Simulation summary

SnSSe [Cc] / rSCAN (remark: doubtful: it includes the strain energy of another functional's geometry) / formation energy -0.38 eV per atom
WZr3Si2Ge2 [Pm] / r2SCAN / formation energy -0.55 eV per atom
Li2HfWO6 [P4/m, tetragonal] / WC (remark: doubtful: it includes the strain energy of another functional's geometry) / formation energy -2.51 eV per atom
silica (SiO2) [Ama2, orthorhombic] / r2SCAN / formation energy -3.05 eV per atom; vs measured: SiO2 (alpha quartz, P3121): formation enthalpy = -910.94 kJ/mol
InAlO3 [C2/m, monoclinic] / PBEsol (remark: doubtful: it includes the strain energy of another functional's geometry) / formation energy -2.18 eV per atom
Mn2SeTe [P-6m2, hexagonal] / SCAN (remark: doubtful: it includes the strain energy of another functional's geometry) / formation energy -0.58 eV per atom
ScGa2N3 [P3m1, trigonal] / LDA / formation energy -1.15 eV per atom
In2GaAlN4 [R3m, rhombohedral] / LDA (remark: doubtful: it includes the strain energy of another functional's geometry) / formation energy -0.64 eV per atom
GaAl3O6 [R3] / SevenNet-l3i5 (machine-learned potential) / formation energy -2.71 eV per atom
TiZr5N6 [C2/m] / LDA / formation energy -2.41 eV per atom
titanium disilicide (TiSi2) [Fm-3m, cubic] / PBE (remark: doubtful: it includes the strain energy of another functional's geometry) / formation energy 0.15 eV per atom; vs measured: TiSi2 (Fddd): formation enthalpy = -160 kJ/mol (mass spectrometry)
germanium selenide (GeSe) [P63mc, hexagonal] / rev-vdW-DF2 / formation energy -0.09 eV per atom; vs measured: GeSe (Pnma): formation enthalpy = -50.3 kJ/mol (298.15 K, fluorine combustion calorimetry)
TaNbP2 [Imm2, orthorhombic], Imm2 configuration, 33% heteroatomic pairs / LAK (remark: doubtful: it includes the strain energy of another functional's geometry) / formation energy -0.97 eV per atom
PtPb4 [Ccce, orthorhombic] / PET-MAD-S 1.6 (machine-learned potential) / formation energy -0.17 eV per atom
MgHfO3 [R-3] / PBE / formation energy -3.20 eV per atom
HgSnS2 [P-6m2] / PBE (remark: doubtful: it includes the strain energy of another functional's geometry) / formation energy -0.13 eV per atom